{"compound": "Sr2BiFeO6", "space_group": "Fm-3m", "method": "PBEsol", "remark": "not the ground state; doubtful", "arithmetic mean of the Voigt and Reuss shear moduli [GPa]": 29.84, "Young's modulus (Voigt–Reuss–Hill average) [GPa]": 83.15, "c11 [GPa]": 256.9, "c12 [GPa]": 66.08, "c44 [GPa]": 9.97, "Hill-averaged Poisson ratio": 0.393}
{"compound": "Ga6P2AsSb3", "space_group": "Pmm2", "method": "r2SCAN", "arithmetic mean of the Voigt and Reuss shear moduli [GPa]": 41.98, "Young's modulus (Voigt–Reuss–Hill average) [GPa]": 103.7, "Hill-averaged Poisson ratio": 0.236, "Vickers hardness (empirical model) [GPa]": 6.339, "polycrystalline longitudinal elastic wave velocity vl [km s⁻¹]": 4.856}
{"compound": "cinnabar HgTe", "method": "PET-MAD-S 1.6 (machine-learned potential)", "arithmetic mean of the Voigt and Reuss shear moduli [GPa]": 7.19, "Young's modulus (Voigt–Reuss–Hill average) [GPa]": 18.56, "c11 [GPa]": 24.17, "c12 [GPa]": 5.00, "c13 [GPa]": 12.42, "c33 [GPa]": 29.16, "measured": "HgTe (F-43m): shear modulus = 14.7 GPa, Young's modulus = 39.4 GPa (290 K, Hill average from single-crystal stiffnesses)"}
{"compound": "Si5C3", "space_group": "P-43m", "method": "PET-OMat-S (machine-learned potential)", "arithmetic mean of the Voigt and Reuss shear moduli [GPa]": 123.6, "Young's modulus (Voigt–Reuss–Hill average) [GPa]": 294.3, "c11 [GPa]": 283.0, "c12 [GPa]": 96.52, "c44 [GPa]": 149.2}
{"compound": "In2BP3", "space_group": "P3m1", "method": "PET-OMAD-S (machine-learned potential)", "arithmetic mean of the Voigt and Reuss shear moduli [GPa]": 30.91, "Young's modulus (Voigt–Reuss–Hill average) [GPa]": 81.60, "c11 [GPa]": 102.6, "c12 [GPa]": 52.56, "c13 [GPa]": 50.67, "c33 [GPa]": 187.3}
{"compound": "TiZr2S6", "space_group": "P-3m1", "method": "MACE-MPA-0 (machine-learned potential)", "arithmetic mean of the Voigt and Reuss shear moduli [GPa]": 51.13, "Young's modulus (Voigt–Reuss–Hill average) [GPa]": 129.3, "c11 [GPa]": 250.5, "c12 [GPa]": 54.99, "c13 [GPa]": 26.89, "c33 [GPa]": 143.7}
{"compound": "InGa2As2Sb", "space_group": "P3m1", "method": "PET-OMat-S (machine-learned potential)", "arithmetic mean of the Voigt and Reuss shear moduli [GPa]": 25.26, "Young's modulus (Voigt–Reuss–Hill average) [GPa]": 64.14, "c11 [GPa]": 76.27, "c12 [GPa]": 28.48, "c13 [GPa]": 27.95, "c33 [GPa]": 98.94}
{"compound": "NiO", "space_group": "R-3m", "method": "PBE+U", "arithmetic mean of the Voigt and Reuss shear moduli [GPa]": 108.2, "Young's modulus (Voigt–Reuss–Hill average) [GPa]": 274.7, "c11 [GPa]": 339.6, "c12 [GPa]": 128.3, "c13 [GPa]": 133.1, "c33 [GPa]": 324.4, "measured": "shear modulus = 90.77 GPa (298 K, Voigt-Reuss-Hill average of measured pseudocubic elastic constants), Young's modulus = 231.9 GPa (single crystal, 298 K, Voigt-Reuss-Hill average of measured pseudocubic elastic constants)"}
{"compound": "Ni3Mg4", "space_group": "C2/m", "method": "MACE-MPA-0 (machine-learned potential)", "arithmetic mean of the Voigt and Reuss shear moduli [GPa]": 24.53, "Young's modulus (Voigt–Reuss–Hill average) [GPa]": 65.65}
{"compound": "Ni3Co3Fe2", "space_group": "Fmmm", "method": "PET-OMat-S (machine-learned potential)", "arithmetic mean of the Voigt and Reuss shear moduli [GPa]": 89.46, "Young's modulus (Voigt–Reuss–Hill average) [GPa]": 230.8}
{"compound": "SrTiO3", "space_group": "P4mm", "method": "rigid-ion Morse (force field)", "remark": "doubtful", "arithmetic mean of the Voigt and Reuss shear moduli [GPa]": 96.32, "Young's modulus (Voigt–Reuss–Hill average) [GPa]": 242.8, "c11 [GPa]": 255.1, "c12 [GPa]": 125.9, "c44 [GPa]": 125.9, "Hill-averaged Poisson ratio": 0.261, "measured": "SrTiO3 (Pm-3m): Young's modulus = 285 GPa, Poisson's ratio = 0.23; SrTiO3 (cubic perovskite, Pm-3m): shear modulus = 117 GPa"}
{"compound": "HfNF", "space_group": "F-43m", "method": "vdW-DF-C09", "arithmetic mean of the Voigt and Reuss shear moduli [GPa]": 52.62, "Young's modulus (Voigt–Reuss–Hill average) [GPa]": 145.5, "c11 [GPa]": 450.1, "c12 [GPa]": 84.80, "c44 [GPa]": 14.76}
{"compound": "LaBa2SbO6", "space_group": "R-3", "method": "PBE", "remark": "doubtful", "arithmetic mean of the Voigt and Reuss shear moduli [GPa]": 28.53, "Young's modulus (Voigt–Reuss–Hill average) [GPa]": 79.06, "c11 [GPa]": 167.0, "c12 [GPa]": 106.5, "c44 [GPa]": 36.42}
{"compound": "CaCdAsI", "space_group": "Pmm2", "method": "PET-MAD-S 1.6 (machine-learned potential)", "arithmetic mean of the Voigt and Reuss shear moduli [GPa]": 5.49, "Young's modulus (Voigt–Reuss–Hill average) [GPa]": 15.26}
{"compound": "ZrSnTe", "space_group": "P4/nmm", "method": "LDA", "arithmetic mean of the Voigt and Reuss shear moduli [GPa]": 64.45, "Young's modulus (Voigt–Reuss–Hill average) [GPa]": 158.5, "c11 [GPa]": 164.0, "c12 [GPa]": 75.38, "c13 [GPa]": 51.64, "c33 [GPa]": 192.8}
{"compound": "WMoGe2Si2", "space_group": "P4/mmm", "method": "MACE-MPA-0 (machine-learned potential)", "arithmetic mean of the Voigt and Reuss shear moduli [GPa]": 153.3, "Young's modulus (Voigt–Reuss–Hill average) [GPa]": 367.1, "c11 [GPa]": 409.0, "c12 [GPa]": 122.7, "c13 [GPa]": 89.69, "c33 [GPa]": 396.9}
{"compound": "Ga2AlPtEu", "space_group": "Imm2", "method": "MACE-MPA-0 (machine-learned potential)", "arithmetic mean of the Voigt and Reuss shear moduli [GPa]": 31.74, "Young's modulus (Voigt–Reuss–Hill average) [GPa]": 82.42}
{"compound": "In3GaAs4", "space_group": "P-43m", "method": "SevenNet-0 (machine-learned potential)", "arithmetic mean of the Voigt and Reuss shear moduli [GPa]": 20.08, "Young's modulus (Voigt–Reuss–Hill average) [GPa]": 52.55, "c11 [GPa]": 67.31, "c12 [GPa]": 34.99, "c44 [GPa]": 23.21, "Hill-averaged Poisson ratio": 0.309}
{"compound": "In6P5As", "space_group": "Pm", "method": "GFN1-xTB (tight binding)", "arithmetic mean of the Voigt and Reuss shear moduli [GPa]": 20.52, "Young's modulus (Voigt–Reuss–Hill average) [GPa]": 55.73}
{"compound": "YSc4InN6", "space_group": "Cm", "method": "PET-OMat-S (machine-learned potential)", "arithmetic mean of the Voigt and Reuss shear moduli [GPa]": 118.7, "Young's modulus (Voigt–Reuss–Hill average) [GPa]": 291.7, "Hill-averaged Poisson ratio": 0.228, "polycrystalline longitudinal elastic wave velocity vl [km s⁻¹]": 8.014, "shear sound speed (polycrystalline) [km s⁻¹]": 4.756, "Debye characteristic temperature from elastic data [K]": 678.8}
{"compound": "cubic Ag2O", "space_group": "Pn-3m", "method": "MACE-MPA-0 (machine-learned potential)", "arithmetic mean of the Voigt and Reuss shear moduli [GPa]": 3.51, "Young's modulus (Voigt–Reuss–Hill average) [GPa]": 10.34, "c11 [GPa]": 65.05, "c12 [GPa]": 58.58, "c44 [GPa]": 3.71, "Hill-averaged Poisson ratio": 0.472}
{"compound": "GaPbNi4Mn2", "space_group": "R-3m", "method": "MACE-MPA-0 (machine-learned potential)", "arithmetic mean of the Voigt and Reuss shear moduli [GPa]": 35.79, "Young's modulus (Voigt–Reuss–Hill average) [GPa]": 98.18, "c11 [GPa]": 234.5, "c12 [GPa]": 97.47, "c13 [GPa]": 93.38, "c33 [GPa]": 145.0}
{"compound": "CuAu-I AlGaAs2", "method": "PBE", "arithmetic mean of the Voigt and Reuss shear moduli [GPa]": 40.21, "Young's modulus (Voigt–Reuss–Hill average) [GPa]": 99.79}
{"compound": "HfB", "space_group": "Fm-3m", "system": "at the lattice parameters of HfC", "method": "PET-OMat-S (machine-learned potential)", "arithmetic mean of the Voigt and Reuss shear moduli [GPa]": 136.6, "Young's modulus (Voigt–Reuss–Hill average) [GPa]": 350.7, "c11 [GPa]": 600.9, "c12 [GPa]": 104.5, "c44 [GPa]": 89.53, "Hill-averaged Poisson ratio": 0.283}